Computed values

Calculations on Sr5Ge2Te2 in Cmce, #64 with r2SCAN+rVV10 yield an electrons per atom (filled shells, Ge 4s) of 1.7, a band centre from the valence band top (filled shells, Ge 4s) of -7.38 eV, an electrons per atom (filled shells, Ge 4p) of 4.1, a band centre from the valence band top (filled shells, Ge 4p) of -1.07 eV, an electrons per atom (filled shells, Te 5s) of 1.8 and a band centre from the valence band top (filled shells, Te 5s) of -11.33 eV.

With r2SCAN, we obtain for MoNiB in P21/m a volume of 10.2 Å³/atom.

Calculations on Bi2MnF12 (bismuth manganese fluoride) in P1, #1 with r2SCAN+U yield a volume of 13.4 Å³/atom.

With r2SCAN, we obtain for Hf3SiC in Cmcm, #63 a reflectance (450 nm) of 43 %, a reflectance (550 nm) of 42 %, a reflectance (633 nm) of 43 % and a reflectance (650 nm) of 44 %.

With r2SCAN, we obtain for ScRaAtO6 in P312, #149 an electron density of states mass of 0.68 m_e, an effective density of conduction states at 300 K of 1.4e+19 per cm³, a distance to the next conduction band of 4.46 eV, a hole mass of 3.3 m_e, a hole density of states mass of 3.7 m_e and an effective density of valence states at 300 K of 1.8e+20 per cm³.

With r2SCAN, we obtain for Y2RhPt3Al4 intermetallic in P-4m2, #115 an interband ε2 (0.5 eV) of 69, an interband ε2 (0.75 eV) of 46, an interband ε2 (1 eV) of 35, an interband ε2 (1.25 eV) of 25, an interband ε2 (1.5 eV) of 20 and an interband ε2 (2 eV) of 15.

With r2SCAN, we obtain for Sc3PtSi3 in C2/m a mean Bader charge (Sc) of 1.53 e, a mean Bader charge (Pt) of -1.95 e and a mean Bader charge (Si) of -0.88 e.

With r2SCAN+rVV10, we obtain for La2AgInSe5 (lanthanum silver indium selenide) in Cmc21, #36 an energy above hull of 31 meV/atom, a cohesive energy of 4.60 eV/atom and a density of 6.55 g/cm³.

When NdPt2 (Fd-3m) is measured, the formation enthalpy is -293.8 kJ/mol (powder, direct synthesis calorimetry). Calculations on NdPt2 intermetallic in Fd-3m, #227 with r2SCAN yield an energy of formation of -1.14 eV/atom.

With r2SCAN, we obtain for the 193Ir Mössbauer spectrum of Cs2PdIrO6 (cesium palladium iridium oxide) in P-3m1, #164 an isomer shift against Ir metal (Ir) of 0.89 mm/s.

Calculations on Mg6GeO8 in Fm-3m with GW (G₀W₀@r2SCAN) yield a calculated least direct gap of 7.56 eV, a quasiparticle weight at valence top of 0.81, a quasiparticle weight at conduction bottom of 0.86, a calculated band gap with spin-orbit coupling of 7.54 eV and a calculated least direct gap with spin-orbit coupling of 7.54 eV.

Calculations on La5O10Se2Br3 in C2/m, #12 with r2SCAN yield a hole mass (at 8° from a) of 4.5 m_e, a hole mass (along b) of 5.1 m_e and a hole mass (at 8° from the normal to the ab plane) of 18 m_e.

Calculations on TiGaAl intermetallic in I41/amd, #141 with r2SCAN yield a states at the Fermi level per eV per atom of its element (Ti 3d) of 0.70, a states at the Fermi level per eV per atom of its element (Ga 4s) of 0.031, a states at the Fermi level per eV per atom of its element (Ga 4p) of 0.10 and a states at the Fermi level per eV per atom of its element (Al 3p) of 0.10.

With r2SCAN, we obtain for La2YCoSn intermetallic in P4/mmm, #123 a mean Bader basin volume (La) of 25.5 Å³, a mean Bader basin volume (Y) of 19.0 Å³, a mean Bader basin volume (Co) of 21.1 Å³ and a mean Bader basin volume (Sn) of 50.4 Å³.

Calculations on Ti2Mo4Ga3C3 (titanium molybdenum gallium carbide) in C2/c, #15 with r2SCAN yield a states at the Fermi level per eV per atom of its element (Ti 3d) of 0.57, a states at the Fermi level per eV per atom of its element (Mo 4d) of 0.82, a states at the Fermi level per eV per atom of its element (Ga 4s) of 0.041, a states at the Fermi level per eV per atom of its element (Ga 4p) of 0.13 and a states at the Fermi level per eV per atom of its element (C 2p) of 0.080.

With r2SCAN, we obtain for Mo3Se2S2 in P1, #1 a mean Bader basin volume (Mo) of 13.6 Å³, a mean Bader basin volume (Se) of 27.8 Å³ and a mean Bader basin volume (S) of 23.1 Å³.

With r2SCAN, we obtain for Cu2SnCl6 (copper tin chloride) in R3, #146 a r2SCAN gap without the coupling of 1.01 eV.

Calculations on TiMn7Ca3Sr5O24 in Cm, #8 with r2SCAN+U yield an energy above hull of 38 meV/atom and a density of 5.26 g/cm³.

Calculations on Fe23O25 (iron oxide) in P-1, #2 with r2SCAN+U yield a nearest neighbours (Fe–O) of 2.01 Å.

Calculations on Ag2BaSiSe2S2 in C2, #5 with r2SCAN+rVV10 yield an electron density of states mass of 0.26 m_e, an effective density of conduction states at 300 K of 3.4e+18 per cm³, a distance to the next conduction band of 1.42 eV, a hole mass of 0.42 m_e, a hole density of states mass of 0.42 m_e and an effective density of valence states at 300 K of 6.9e+18 per cm³.

With r2SCAN, we obtain for LaPd4Ge (lanthanum palladium germanide) in Cmmm, #65 a nearest neighbours (Pd–Ge) of 2.59 Å and a nearest neighbours (La–Pd) of 2.95 Å.

Calculations on Cs3BiP2O8 in P-3m1, #164 with r2SCAN yield an electrons per atom (filled shells, P 3p) of 1.1, a band centre from the valence band top (filled shells, P 3p) of -4.62 eV, an electrons per atom (filled shells, O 2p) of 5.1 and a band centre from the valence band top (filled shells, O 2p) of -2.34 eV.

With r2SCAN, we obtain for Rh3Zn3Ga in Cmmm a width of hyperbolic range of 0.00 eV and a mean interband ε2 from 800 to 2500 nm of 18.

With r2SCAN, we obtain for Mn3ZnC2 (manganese zinc carbide) in P63/mmc, #194 an interband ε2 (0.5 eV) of 53, an interband ε2 (0.75 eV) of 37, an interband ε2 (1 eV) of 31, an interband ε2 (1.25 eV) of 30, an interband ε2 (1.5 eV) of 30 and an interband ε2 (2 eV) of 22.